| crystal | symmetry | theory | remark | result | measured |
|---|---|---|---|---|---|
| Mn<sub>2</sub>TiBr<sub>6</sub> (manganese titanium bromide) | P-31m, no. 162 | r²SCAN+U+rVV10 | - | density 4.36 g/cm³; energy above competing phases -1 meV/atom | - |
| AgCu<sub>3</sub>V<sub>4</sub>O<sub>12</sub> (silver copper vanadium oxide) | Im-3, no. 204 | GGA-PBE | - | net magnetic moment 0.00 μB per atom | - |
| KZnP (potassium zinc phosphide) | P-6m2, no. 187 | r²SCAN | - | volume 24.3 Å³ per atom | KZnP (P63/mmc): volume 24.48 Å³/atom (diffraction) |
| BiCu<sub>3</sub>S<sub>3</sub> (bismuth copper sulfide) | R3c, no. 161 | r²SCAN | - | formation energy -0.28 eV per atom | BiCu3S3 (P212121): formation enthalpy -209.9 kJ/mol (powder, 298 K, EMF with solid electrolyte) |
| scheelite-type KReO<sub>4</sub> | - | HSE | - | calculated band gap 5.67 eV | - |
| Ra<sub>4</sub>SrUO<sub>8</sub> (radium strontium uranium oxide) | C2, no. 5 | HSE | - | calculated band gap 3.50 eV | - |
| hexagonal NiSe | P6<sub>3</sub>/mmc, no. 194 | HSE | - | calculated band gap 1.16 eV | - |
| Au1 Bi2 I3 O2 | P4/nmm, no. 129 | HSE | - | calculated band gap 1.13 eV | - |
| C1 Cs1 O4 Pb1 | P1, no. 1 | r²SCAN+rVV10 | - | net magnetic moment 0.00 μB per atom | - |
| H2 Mn2 O5 S1 | Pnma, no. 62 | r²SCAN+U | - | density 3.40 g/cm³; energy above competing phases 52 meV/atom | - |
| Li4Sb2S5 | C2/m | r²SCAN | - | net magnetic moment 0.00 μB per atom | - |
| Ba<sub>2</sub>Ni<sub>9</sub>B<sub>6</sub> (barium nickel boride) | R-3m, no. 166 | GGA-PBE | - | formation energy -0.20 eV per atom | - |
| Sc4B5C11 | Pm | GGA-PBE | - | formation energy -0.35 eV per atom | - |
| Rb2NaReO5 | I4mm | r²SCAN | - | density 4.86 g/cm³; energy above competing phases 31 meV/atom; cohesive energy 4.64 eV/atom | - |
| EuTiTaO<sub>6</sub> (europium titanium tantalum oxide) | P312, no. 149 | r²SCAN | the magnetic order is undecided | largest atomic moment 5.97 μB; magnetisation 0.61 T; lead of parallel spins over the best other order 0.0 meV per magnetic atom | - |
| RbCoO<sub>2</sub> (rubidium cobalt oxide) | I-42d, no. 122 | r²SCAN+U+rVV10 | - | largest atomic moment 2.73 μB; magnetisation 0.00 T; lead of parallel spins over the best other order -307 meV per magnetic atom | - |